Calculated properties

TaW₂SnSe₃S₅ (space group P3m1), under biaxial strain of +0.8% in the (0001) plane
functional: PBE+D3(BJ)
lattice constant a: 3.341 Å
lattice constant c: 24.84 Å
density: 7.361 g/cm³
mean distance to the nearest neighbour: 2.510 Å
shortest distance from W to its first shell of neighbours: 2.439 Å
longest distance from W to its first shell of neighbours: 2.555 Å

CoAg2Cu (space group Pmm2), -1.5% biaxial strain in the (001) plane
functional: DFT-PBEsol
lattice constant a: 2.621 Å
lattice constant b: 4.369 Å
lattice constant c: 4.816 Å
density: 10.18 g/cm³
mean distance to the nearest neighbour: 2.621 Å
shortest distance from Co to its first shell of neighbours: 2.621 Å

Au4Ag (space group C2/m), +1% uniaxial strain along [010]
functional: DFT-PBEsol
lattice constant a: 9.523 Å
lattice constant b: 2.916 Å
lattice constant c: 7.028 Å
density: 17.57 g/cm³
mean distance to the nearest neighbour: 2.860 Å
shortest distance from Au to its first shell of neighbours: 2.857 Å

PbBi₂Te₄ (space group I-4m2)
functional: DFT-PBE
lattice constant a: 6.373 Å
lattice constant c: 12.76 Å
density: 7.280 g/cm³
mean distance to the nearest neighbour: 3.144 Å
lab value: PbBi2Te4 (trigonal, R-3m): density = 7.93 g/cm³ (X-ray density)

Ag₂PbAsI (space group P3m1), under biaxial strain of +0.75% in the (0001) plane
functional: DFT-PBEsol
lattice constant a: 4.451 Å
lattice constant c: 7.842 Å
density: 7.710 g/cm³
mean distance to the nearest neighbour: 2.719 Å
shortest distance from I to its first shell of neighbours: 2.946 Å
longest distance from I to its first shell of neighbours: 3.580 Å

Ru5NiGe3Si3 (space group Imm2)
functional: DFT-r2SCAN
lattice constant a: 4.187 Å
lattice constant b: 12.57 Å
lattice constant c: 5.883 Å
density: 9.292 g/cm³
mean distance to the nearest neighbour: 2.534 Å
shortest distance from Si to its first shell of neighbours: 2.545 Å

ordered Si₀.₅Ge₀.₅ (space group Pmma)
functional: DFT-PBE
lattice constant a: 3.956 Å
lattice constant b: 3.962 Å
lattice constant c: 5.597 Å
density: 3.812 g/cm³
mean distance to the nearest neighbour: 2.405 Å
shortest distance from Ge to its first shell of neighbours: 2.424 Å

LiAu₃ (space group I4/mmm), under biaxial strain of +0.75% in the (001) plane
functional: DFT-PBE
lattice constant a: 4.038 Å
lattice constant c: 8.311 Å
density: 14.65 g/cm³
mean distance to the nearest neighbour: 2.855 Å
shortest distance from Au to its first shell of neighbours: 2.855 Å
longest distance from Au to its first shell of neighbours: 2.897 Å

TlCrSe2O8 (space group C2/m)
functional: PBE+U
lattice constant a: 8.534 Å
lattice constant b: 5.482 Å
lattice constant c: 8.464 Å
β of the conventional cell: 94.80 °

In₄C₂Ge (space group R3m), under 3 GPa
functional: DFT-PBE
lattice constant a: 3.540 Å
lattice constant c: 38.82 Å
density: 6.572 g/cm³
mean distance to the nearest neighbour: 2.416 Å
mean distance from the In site to its first shell of neighbours: 2.353 Å

MoP (space group P-6m2), -2.4% biaxial strain in the (0001) plane
functional: DFT-PBEsol
lattice constant a: 3.131 Å
lattice constant c: 3.226 Å
density: 7.695 g/cm³
mean distance to the nearest neighbour: 2.423 Å
shortest distance from Mo to its first shell of neighbours: 2.423 Å
longest distance from Mo to its first shell of neighbours: 2.423 Å
lab value: unstrained MoP (WC type, P-6m2): a = 3.23, c = 3.2 Å; unstrained MoP (hexagonal, P-6m2): density = 7.34 g/cm³ (298 K)

Hf₂SnSe₆ (space group Immm), under 1 GPa
functional: DFT-PBE
lattice constant a: 4.859 Å
lattice constant b: 6.782 Å
lattice constant c: 13.22 Å
density: 7.237 g/cm³
mean distance to the nearest neighbour: 2.783 Å
shortest distance from Se to its first shell of neighbours: 2.710 Å

silica (space group Ima2), under biaxial strain of +2.25% in the (100) plane
functional: DFT-PBEsol
lattice constant a: 9.654 Å
lattice constant b: 8.763 Å
lattice constant c: 5.238 Å
density: 1.801 g/cm³
mean distance to the nearest neighbour: 1.614 Å
shortest distance from O to its first shell of neighbours: 1.607 Å
lab value: unstrained SiO2 (amorphous, fused quartz): density = 2200 kg/m³ (298 K)

fluorite-type PtGa₂ (space group Fm-3m)
functional: DFT-PBEsol
lattice constant a: 5.932 Å
density: 10.64 g/cm³
mean distance to the nearest neighbour: 2.569 Å
lab value: a = 5.91 Å (C1 (fluorite or antifluorite type))

Ga4TeSe3 (space group P3m1), +1% uniaxial strain along [0001]
functional: PBE+D3(BJ)
lattice constant a: 3.853 Å
lattice constant c: 16.12 Å
density: 5.154 g/cm³
mean distance to the nearest neighbour: 2.489 Å
shortest distance from Ga to its first shell of neighbours: 2.440 Å
longest distance from Ga to its first shell of neighbours: 2.621 Å

Ca6SnGeO2 (space group P4/mmm), +1.2% biaxial strain in the (001) plane
functional: DFT-PBEsol
lattice constant a: 6.761 Å
lattice constant c: 4.692 Å
density: 3.591 g/cm³
mean distance to the nearest neighbour: 2.565 Å
shortest distance from Ge to its first shell of neighbours: 3.325 Å
longest distance from Ge to its first shell of neighbours: 3.381 Å

indium (space group R-3m)
functional: DFT-PBE
lattice constant a: 3.553 Å
lattice constant c: 7.628 Å
density: 6.858 g/cm³
mean distance to the nearest neighbour: 3.267 Å
shortest distance from In to another atom: 3.267 Å
lab value: In (A6, I4/mmm): density = 7.31 g/cm³ (298 K)

Ba3In2O3S3 (space group Imm2)
functional: DFT-r2SCAN
lattice constant a: 4.210 Å
lattice constant b: 4.931 Å
lattice constant c: 24.95 Å
density: 5.038 g/cm³
mean distance to the nearest neighbour: 2.418 Å

27R-silicon carbide, +4.5% strain applied along the [0001] axis
functional: DFT-PBEsol
lattice constant a: 3.068 Å
lattice constant c: 71.06 Å
density: 3.104 g/cm³
mean distance to the nearest neighbour: 1.895 Å
shortest distance from C to its first shell of neighbours: 1.894 Å
longest distance from C to its first shell of neighbours: 1.962 Å
lab value: unstrained SiC (27R, R3m): a = 3.073, c = 67.86 Å, density = 3.21 g/cm³

In₁₀GaSn (space group C2), under biaxial strain of +1.2% in the (001) plane
functional: DFT-PBE
lattice constant a: 11.68 Å
lattice constant b: 5.827 Å
lattice constant c: 10.15 Å
density: 6.815 g/cm³
mean distance to the nearest neighbour: 3.295 Å
shortest distance from Ga to its first shell of neighbours: 3.246 Å

TiWO₅ (space group Pmn2₁), -2% strain applied along the [010] axis
functional: DFT-PBE
lattice constant a: 3.808 Å
lattice constant b: 3.861 Å
lattice constant c: 12.72 Å
density: 5.535 g/cm³
mean distance to the nearest neighbour: 1.814 Å
shortest distance from O to its first shell of neighbours: 1.699 Å

scandium niobate (space group Cmmm), -1.5% strain applied along the [010] axis
functional: DFT-PBE
lattice constant a: 6.700 Å
lattice constant b: 6.815 Å
lattice constant c: 3.148 Å
density: 4.664 g/cm³
mean distance to the nearest neighbour: 2.007 Å
shortest distance from O to its first shell of neighbours: 1.964 Å

cubic BaSnO3 (space group Pm-3m), -2% biaxial strain in the (111) plane
functional: DFT-PBEsol
lattice constant a: 4.087 Å
density: 7.401 g/cm³
mean distance to the nearest neighbour: 2.206 Å
shortest distance from Sn to its first shell of neighbours: 2.043 Å
longest distance from Sn to its first shell of neighbours: 2.043 Å
strain normal to the (111) plane: 1.321 %
lab value: unstrained BaSnO3 (cubic perovskite, Pm-3m): a = 4.116 Å; unstrained BaSnO3 (cubic, Pm-3m): density = 7.24 g/cm³ (298 K)

Mg3CoF8 (space group Cmmm)
functional: DFT-PBEsol
lattice constant a: 6.547 Å
lattice constant b: 6.568 Å
lattice constant c: 6.157 Å
density: 3.560 g/cm³
mean distance to the nearest neighbour: 1.988 Å
shortest distance from F to its first shell of neighbours: 1.981 Å

PZT 50/50 (space group Pmm2), under biaxial strain of +1.5% in the (010) plane
functional: DFT-PBEsol
lattice constant a: 4.072 Å
lattice constant b: 7.860 Å
lattice constant c: 4.328 Å
density: 7.786 g/cm³
mean distance to the nearest neighbour: 2.035 Å
shortest distance from Zr to its first shell of neighbours: 1.967 Å

indium nitride, under biaxial strain of -2.25% in the (0001) plane
functional: DFT-PBEsol
lattice constant a: 3.452 Å
lattice constant c: 5.804 Å
density: 7.145 g/cm³
mean distance to the nearest neighbour: 2.131 Å
shortest distance from N to its first shell of neighbours: 2.131 Å
longest distance from N to its first shell of neighbours: 2.147 Å
lab value: unstrained InN (P63mc): a = 3.548, c = 5.703 Å; unstrained InN (hexagonal, P63mc): density = 6.88 g/cm³ (298 K)

zirconium germanate (space group I-4m2), under biaxial strain of +1.5% in the (110) plane
functional: DFT-r2SCAN
lattice constant a: 3.822 Å
lattice constant c: 10.36 Å
density: 5.006 g/cm³
mean distance to the nearest neighbour: 1.937 Å
shortest distance from O to its first shell of neighbours: 1.896 Å
longest distance from O to its first shell of neighbours: 2.433 Å

NaZn₂Ge₂ (space group I4/mmm), -2% strain applied along the [001] axis
functional: DFT-PBEsol
lattice constant a: 4.197 Å
lattice constant c: 10.50 Å
density: 5.370 g/cm³
mean distance to the nearest neighbour: 2.622 Å
shortest distance from Na to its first shell of neighbours: 3.206 Å
longest distance from Na to its first shell of neighbours: 3.360 Å

ordered Si₀.₇₅Sn₀.₂₅ (space group P-4m2)
functional: DFT-PBE
lattice constant a: 4.063 Å
lattice constant c: 5.790 Å
density: 3.527 g/cm³
mean distance to the nearest neighbour: 2.455 Å
shortest distance from Sn to its first shell of neighbours: 2.581 Å
longest distance from Sn to its first shell of neighbours: 2.581 Å

WSSe (space group P-6m2)
functional: PBE+D3(BJ)
lattice constant a: 3.213 Å
lattice constant c: 24.90 Å
density: 8.798 g/cm³
mean distance to the nearest neighbour: 2.462 Å
shortest distance from Se to its first shell of neighbours: 2.523 Å
longest distance from Se to its first shell of neighbours: 2.529 Å

DyNiSi (space group Pnma)
functional: DFT-PBE
lattice constant a: 6.869 Å
lattice constant b: 4.165 Å
lattice constant c: 7.128 Å
lab value: a = 6.862, b = 4.157, c = 7.169 Å (X-ray powder diffraction, on the paper's own axes)

Cu2Sb-type dimanganese antimonide, -1.5% strain applied along the [001] axis
functional: DFT-PBE
lattice constant a: 3.922 Å
lattice constant c: 6.366 Å
density: 7.855 g/cm³
mean distance to the nearest neighbour: 2.648 Å
shortest distance from Sb to its first shell of neighbours: 2.726 Å
longest distance from Sb to its first shell of neighbours: 2.779 Å
lab value: unstrained Mn2Sb (P4/nmm): density = 7 g/cm³; unstrained Mn2Sb (tetragonal Cu2Sb-type, P4/nmm): a = 4.077, c = 6.543 Å (powder, 300 K, XRD Rietveld refinement)